DFT results

NbW2MoSe8 (space group #25), +0.75% (010) biaxial strain; GFN1-xTB (tight binding); average volume per atom: 18.9 A^3/atom
ordered PdSi0.5Ge0.5 (space group #26); GGA-PBEsol; average volume per atom: 15.2 A^3/atom
Sr2ZnBi2 (space group Ibam), +2.4% uniaxial strain along [001]; r²SCAN; average volume per atom: 34.2 A^3/atom
Fe3Ni4 (space group #12), -2% (100) biaxial strain; PET-OMat-S (machine-learned potential); average volume per atom: 10.9 A^3/atom
Mo3ZrN2 (space group Amm2), at 15 GPa; GGA-PBEsol; average volume per atom: 12.3 A^3/atom
Al2GaP2As (space group #156); PBE+D3(BJ); average volume per atom: 21.2 A^3/atom
In2SbBi (space group #160), +0.8% (0001) biaxial strain; PBE+D3(BJ); average volume per atom: 37.4 A^3/atom
Sc2GaAlO6 (space group #8), under uniaxial strain of -1.5% in the [100] direction; MACE-MPA-0 (machine-learned potential); average volume per atom: 11.0 A^3/atom
HfNb5N6 (space group #155); DFT-LDA; average volume per atom: 10.4 A^3/atom
Si5C3Ge2 (space group Imm2), at 1.5 GPa; GFN1-xTB (tight binding) (remark: doubtful: it relaxed to a cell whose proportions differ from the given one's by over 8%); average volume per atom: 15.5 A^3/atom
RbLiTa2O6 (space group #225), under 7.5 GPa; GGA-PBEsol; average volume per atom: 12.2 A^3/atom
LiScFe2O4 (space group #123); SevenNet-l3i5 (machine-learned potential); average volume per atom: 11.4 A^3/atom
MoZr2VN4 (space group P4mm); MACE-MPA-0 (machine-learned potential); average volume per atom: 11.2 A^3/atom
CaFCl (space group #194), +1% (11-20) biaxial strain; GGA-PBE; average volume per atom: 18.9 A^3/atom [lab value: unstrained CaFCl (P4/nmm): volume 17.23 Å³/atom (diffraction)]
TlGa2P3 (space group I-4m2); PET-OMat-S (machine-learned potential); average volume per atom: 23.2 A^3/atom
Y2ScAlO6 (space group #187); SevenNet-l3i5 (machine-learned potential); average volume per atom: 13.0 A^3/atom